First-principles data

According to PBEsol, an isolated sheet of tantalum molybdenum telluride TaMoTe4 (+1% biaxial strain in its plane) has a work function φ of 5.06 eV.
According to PBE, MnHgSTe in P4/mmm (at 1.5 GPa) has a net magnetic moment μ of 1.21 μ_B/atom.
At the r²SCAN level, PdAu intermetallic in R-3m shows a cell volume per atom of 16.2 Å³ per atom.
In experiments on MnB2 (P6/mmm), a = 3.009, c = 3.037 Å (hexagonal) and the density is 5.3 g/cm³ (hexagonal, 298 K). At the PBEsol level, MnB2 (manganese diboride) in P6/mmm shows an a-axis lattice constant of 2.987 Å, a unit-cell parameter c of 2.881 Å, a ρ of 5.710 g cm⁻³ and an average nearest-neighbor distance ⟨dNN⟩ of 1.899 Å.
At the optB86b-vdW level, ordered Hf0.25Zr0.25Ti0.5Si in Pmmm shows a mean density of states in a window of roughly ±0.2 eV centred on EF of 0.531 states/eV per atom.
At the PET-MAD-S 1.6 (machine-learned potential) level, WTeSO9 in P3m1 shows a cell volume per atom of 11.8 Å³ per atom.
At the HSE06@PBE level, SeS2 in C2 shows a calculated bandgap of 2.14 eV.
At the PET-OMat-S (machine-learned potential) level, the lithium nickel phosphide LiNiP in P4/nmm shows a cell volume per atom of 13.5 Å³ per atom.
At the PBE level, the hafnium tantalum carbide HfTaC2 in P2/m (+3.6% uniaxial strain along [100], other dimensions held) shows a mean density of states in a window of roughly ±0.4 eV centred on EF of 0.269 states/eV per atom, an energy difference ΔE with respect to the unstrained lattice of 23.46 meV atom⁻¹ and an axial stress under uniaxial loading (tensile positive) of 17.58 GPa.
According to r²SCAN, WCo2 intermetallic in Fd-3m (remark: doubtful) has a cell volume per atom of 12.3 Å³ per atom.
According to PBEsol, GeSi3O8 in C2 (+2.4% uniaxial strain along [010]) has a calculated minimum direct band gap of 4.738 eV.
At the PBEsol level, the yttrium indium nitride YInN2 in P4/mmm (+2% biaxial strain in the (001) plane) shows an a-axis lattice constant of 3.440 Å, a unit-cell parameter c of 4.710 Å, a ρ of 6.905 g cm⁻³, an average nearest-neighbor distance ⟨dNN⟩ of 2.355 Å, a shortest N–X distance (X in the first shell) of 2.355 Å and a first-shell N bond distance (max.) of 2.432 Å.
At the PBEsol level, Pb2TiNbO6 in P4/mmm (-4.5% uniaxial strain along [110]) (remark: doubtful) shows an energy difference ΔE with respect to the unstrained lattice of 14.97 meV atom⁻¹.
According to LDA, baddeleyite (zirconia) has a closest interatomic contact involving zirconium of 2.046 Å.
According to PBE, ordered Hf0.75Zr0.25O2 in P-4m2 (+3% biaxial strain in the (110) plane) has an a-axis lattice constant of 3.630 Å, a unit-cell parameter c of 10.80 Å, a ρ of 8.815 g cm⁻³, an average nearest-neighbor distance ⟨dNN⟩ of 2.065 Å, a shortest Zr–X distance (X in the first shell) of 2.073 Å and a first-shell Zr bond distance (max.) of 2.073 Å.
According to PBEsol, MnFe2Co2 intermetallic in Fmmm has a net magnetic moment μ of 1.98 μ_B/atom.
According to PBE+U, MgFe5O8 in Imm2 has a formation enthalpy of -1.89 eV per atom.
In the lab, LaP5 (P21/m) shows a = 4.885, b = 9.673, c = 5.577 Å (diffraction, on the paper's own axes). According to PBEsol, LaP5 (lanthanum pentaphosphide) in P21/m (-0.75% biaxial strain in the (001) plane) (remark: doubtful: this method may have relaxed the cell to another structure than the given one) has an a-axis lattice constant of 4.598 Å, a b of 9.536 Å, a unit-cell parameter c of 5.653 Å, a ρ of 4.162 g cm⁻³, an average nearest-neighbor distance ⟨dNN⟩ of 2.315 Å and a shortest La–X distance (X in the first shell) of 2.882 Å.
According to PBE0+D3(BJ), ordered Ca0.5Sr0.5SnO3 in Pmm2 has a calculated bandgap of 3.41 eV.
According to PBE0, the calcium magnesium manganese oxide CaMgMnO4 in Fmm2 has a net magnetic moment μ of 0.00 μ_B/atom.
At the SevenNet-0 (machine-learned potential) level, In6GaAs7 in R3m shows an elastic stiffness coefficient c44 of 15.84 GPa, a polycrystalline Poisson's ratio ν (Hill average) of 0.317, an empirical-model Hv of 2.674 GPa, a polycrystalline longitudinal sound velocity of 3.538 km/s, a transverse sound velocity vt of the polycrystalline aggregate of 1.831 km/s and a Debye temperature ΘD from the average sound velocity of 199.1 K.
At the r²SCAN level, the tungsten chromium nitride WCrN2 in P-3m1 (remark: doubtful: it includes the strain energy of another functional's geometry) shows a formation enthalpy of -0.38 eV per atom.
According to PBEsol, GeSi3C in Cm (+2% biaxial strain in the (001) plane) has a mean density of states in a window of roughly ±0.2 eV centred on EF of 0.046 states/eV per atom, an energy difference ΔE with respect to the unstrained lattice of 8.777 meV atom⁻¹ and an average of the two in-plane principal stresses (tension taken as positive) of 4.198 GPa.
At the GW (G0W0 from PBE) level, the sodium lanthanum zirconium oxide NaLaZr2O6 in P4/mmm (at 6 GPa) shows a calculated bandgap of 4.59 eV.